First-principles data

CsNbCl6 (No. 148), external pressure of 8 GPa by r²SCAN → lowest optical phonon at the zone centre (negative if imaginary) 85.36 cm⁻¹, mean electronic relative permittivity 4.496, long-wavelength refractive index (mean over directions) 2.120, birefringence (extraordinary less ordinary index) 0.001
BeCdSi2As4 (I-4), -0.75% uniaxial strain along [001] by PET-OMAD-S (machine-learned potential) → volume 21.1 Å³/atom
NiGeSb (R-3m), on the lattice of NiSnSb by HSE → density of states within about 0.2 eV of the Fermi level 0.488 states/eV per atom
NbSe2 (No. 12) by PBEsol+DMFT → largest lasting moment of a d shell in the paramagnet 0.171 μB, largest instantaneous moment of a d shell 1.708 μB, mass enhancement of the quasiparticles 1.125
NbRhSi (No. 216) by revM06 → theoretical smallest direct gap 3.095 eV
HfWSi (No. 62) by r²SCAN → lattice constant a 6.911 Å, lattice constant b 3.499 Å, lattice constant c 8.158 Å, density 13.15 g/cm³, mean distance to the nearest neighbour 2.580 Å
3R-TaSe2 (No. 160), +4.5% [1-100]/[11-20] shear strain by HSE06+D3(BJ) → theoretical band gap 0.00 eV; vs measured: unstrained TaSe2 (R3m): band gap = 0 eV (a metal, no gap)
HfSn2PtS8 (No. 12) by HSE → theoretical smallest direct gap 1.723 eV
Ti6C5 (C2/m) by MACE-MPA-0 (machine-learned potential) → shear modulus (Hill average) 160.6 GPa, Young's modulus (Hill average) 389.0 GPa, Poisson's ratio (Hill average) 0.211, longitudinal speed of sound in a polycrystal 9.659 km/s, transverse speed of sound in a polycrystal 5.847 km/s, elastic Debye temperature 861.0 K
B3As2Sb (I-4m2), -2% biaxial strain in the (001) plane by WC → volume 14.5 Å³/atom
ScAlN2 (No. 26), +0.75% uniaxial deformation along [010] by GGA-PBEsol (remark: without LO-TO splitting) → top optical phonon 744 cm-1
AuPbCl3 (No. 6) by GGA-PBEsol → static permittivity 10.8
rocksalt CdSe, +2.4% biaxial strain parallel to (110) by r²SCAN → density 6.726 g/cm³, mean distance to the nearest neighbour 2.850 Å, shortest distance from Cd to its first shell of neighbours 2.850 Å, longest distance from Cd to its first shell of neighbours 2.911 Å, strain normal to the (110) plane -1.921 %; vs measured: unstrained CdSe (P63mc): density = 5.74 g/cm³ (300 K)
MoVC (No. 65) by DFT-LDA → density of states within about 0.2 eV of the Fermi level 0.728 states/eV per atom
WNb2C3 (No. 38) by GGA-PBEsol (remark: without LO-TO splitting) → top optical phonon 621 cm-1
Ga2AlN2Sb (No. 8) by DFT-LDA → density of states within about 0.2 eV of the Fermi level 0.207 states/eV per atom
GaAl2P3 (I-4m2), at 1 GPa by GGA-PBEsol → lowest optical phonon at the zone centre (negative if imaginary) 106.0 cm⁻¹, mean lattice thermal conductivity at 300 K 39.76 W/(m K), lattice thermal conductivity across the c axis at 300 K 44.17 W/(m K), mean lattice thermal conductivity at 300 K with a single isotope of each element 40.57 W/(m K)
Mg2CdZnTe4 (No. 160) by r²SCAN → mean electron mass 0.15 m_e
K3SbTe4 (No. 217) by DFT-LDA → energy of formation -0.64 eV/atom
ZnInGaSnN4 (Pm) by HISS+SOC → volume 13.1 Å³/atom
CdZn3Se2Te2 (R3m) by GGA-PBEsol → shear modulus (Hill average) 21.12 GPa, Young's modulus (Hill average) 55.81 GPa, elastic constant C11 82.18 GPa, elastic constant C12 35.90 GPa, elastic constant C13 33.58 GPa, elastic constant C33 98.18 GPa
HgIn4P4S (No. 160) by GGA-PBEsol → theoretical smallest direct gap 0.324 eV
Rh2PdZn3 (No. 123), +1% biaxial strain parallel to (100) by HSE12s → density of states within about 0.2 eV of the Fermi level 0.292 states/eV per atom, energy relative to the unstrained cell 1.920 meV/atom, mean in-plane stress, positive in tension 2.226 GPa
rhombohedral LaGaO3 (No. 167) by HSE → volume 11.7 Å³/atom; vs measured: volume = 11.91 Å³/atom (diffraction)
Al3AsSb2 (No. 44) by GGA-PBEsol → hole mass (harmonic mean over directions) 0.192 m_e, shear modulus (Hill average) 31.61 GPa, Young's modulus (Hill average) 80.44 GPa, Poisson's ratio (Hill average) 0.273, Vickers hardness (empirical estimate) 4.772 GPa
CsBeP (No. 129) by PET-OMat-S+D3(BJ) (machine-learned potential) → lowest optical phonon at the zone centre (negative if imaginary) 64.43 cm⁻¹, mean lattice thermal conductivity at 300 K 5.378 W/(m K), lattice thermal conductivity across the c axis at 300 K 7.728 W/(m K), lattice thermal conductivity along the c axis at 300 K 0.678 W/(m K), mean lattice thermal conductivity at 300 K with a single isotope of each element 5.378 W/(m K)
In3GaTe2SeS (No. 8), +4.5% [001]/[010] shear strain by r2SCAN+D3(BJ) → mean distance to the nearest neighbour 2.590 Å, shortest distance from Te to its first shell of neighbours 2.665 Å, longest distance from Te to its first shell of neighbours 2.837 Å
Zr3Nb3Ir2 (R32) by HSEsol+SOC → density of states within about 0.2 eV of the Fermi level 0.579 states/eV per atom
LiCu2BiS4 (No. 121) by HSE (remark: without LO-TO splitting) → top optical phonon 379 cm-1
Ag3Cu2In (No. 187) by mBEEF → density of states within about 0.2 eV of the Fermi level 0.229 states/eV per atom
Mg2HfZrAu4 (P4/mmm) by GGA-PBEsol (remark: without LO-TO splitting) → top optical phonon 259 cm-1
Ba4N2HI (No. 166) by optB88-vdW (remark: without LO-TO splitting) → top optical phonon 707 cm-1